Calculated properties

MACE-MPA-0 (machine-learned potential) run on ScLuTa2O8 (P2, #3) finished: lowest zone-center optical phonon frequency (negative if imaginary) = 94.54 cm^-1
DFT-PBEsol run on low cristobalite (silica), strained +1.12% in shear between [110] and [001] finished: me* = 0.54 m_e; vs expt.: SiO2 (amorphous): electron mass = 0.5 m_e (film, tunnelling effective mass, thermally grown thin oxide, Fowler-Nordheim tunnelling)
DFT-PBEsol run on GeSi3 (R3m, #160), under 3 GPa finished: lowest zone-center optical phonon frequency (negative if imaginary) = 82.75 cm^-1
MACE-MPA-0 (machine-learned potential) run on BaCaHf2O6 (Pmm2) (remark: without LO-TO splitting) finished: highest phonon wavenumber at q = 0 (without LO–TO splitting) = 773 cm^-1
r2SCAN+D3(BJ) run on NbWO4 (P-6m2, #187), (0001) biaxial strain, ε∥ = +1.5%, ε⊥ = 0 finished: DOS within ~0.2 eV of EF = 0.413 states/eV per atom
GFN1-xTB (tight binding) run on PtMoSe4 (P3m1, #156) (remark: doubtful: it relaxed to a cell whose proportions differ from the given one's by over 8%) finished: DOS within ~0.2 eV of EF = 0.487 states/eV per atom
DFT-PBEsol run on HfTa4C5 (tetratantalum hafnium pentacarbide) (Immm, #71), under uniaxial strain of -0.5% in the [001] direction finished: computed band gap = 0.00 eV
DFT-HSE06 run on InAlPAs (Pmm2, #25), under uniaxial strain of -1% in the [100] direction finished: computed band gap = 1.75 eV
DFT-PBE run on MoSi2-type Hf2Cu (I4/mmm, #139) finished: volume = 18.9 Å³ per atom; vs expt.: volume = 18.64 Å³/atom (diffraction)
r2SCAN0 run on Na3VO4 (sodium orthovanadate) (I-42m, #121), +1.6% biaxial strain parallel to (001) finished: computed band gap = 6.55 eV
EAM (force field) run on Pd3Cu (Cmmm) finished: lowest zone-center optical phonon frequency (negative if imaginary) = 75.22 cm^-1
DFT-PBE run on Na2HCl (R-3m, #166), (10-10) biaxial strain, ε∥ = +1%, ε⊥ = 0 finished: computed band gap = 3.92 eV